Calculated properties

MACE-MPA-0+D3(BJ) (machine-learned potential) predicts that triclinic C3S8 [P-1, no. 2] (at 1 GPa) has a volume of 19.0 A^3/atom. Measurements on C3S8 (P-1) at ambient pressure find a volume of 20.98 Å³/atom (diffraction).

HSE06 predicts that monoclinic VCrCl4I2 [C2/m, no. 12] (remark: not the ground state) has a net magnetization of 0.62 Bohr magnetons per atom.

LDA predicts that tetragonal dicobalt boride [I4/mcm, no. 140] ((001) in-plane biaxial strain of -1.2%) has a net magnetization of 0.52 Bohr magnetons per atom. Experiment gives unstrained Co2B (Al2Cu type, I4/mcm) a saturation moment per atom of 0.507 μB (bulk magnetic measurements).

GFN1-xTB (tight binding) gives rhombohedral In2Al3P5 [R3m, no. 160] (remark: without LO-TO splitting) a maximum zone-center phonon frequency (no LO-TO splitting) of 403 1/cm.

rVV10 predicts that tetragonal xenon(II) fluoride [I4/mmm, no. 139] has a formation energy per atom of -0.69 eV/atom. Experimentally, XeF2 (I4/mmm) has a formation enthalpy of -163 kJ/mol (solid, 298 K).

r2SCAN predicts that tetragonal AgLi2PSe4 [I-42m, no. 121] has a formation energy per atom of -0.66 eV/atom.

HSE06 gives cubic RhBiSe [P2_13, no. 198] ((111) in-plane biaxial strain of +1%) a volume of 21.0 A^3/atom.

PET-OMat-S (machine-learned potential) gives monoclinic SnGeSi7C3 [Cm, no. 8] a volume of 15.9 A^3/atom.

PBEsol+DMFT predicts that orthorhombic SrCuO2 (+3.38% shear, axes [001] and [100]) has a largest paramagnetic-state d-shell local moment at long times of 0.797 μB and a maximum instantaneous local moment of a d shell of 0.923 μB.

WC predicts that Pd2PtZn2O8 [C2/m] has a volume of 11.4 A^3/atom.

LDA predicts that orthorhombic HfNb2MoS8 [Imm2, no. 44] has a N(E) within ~0.4 eV of E_F of 0.642 states/eV per atom.

PBEsol predicts that B20-type manganese monogermanide (uniaxially strained by -3% along [001]) has a volume of 12.6 A^3/atom.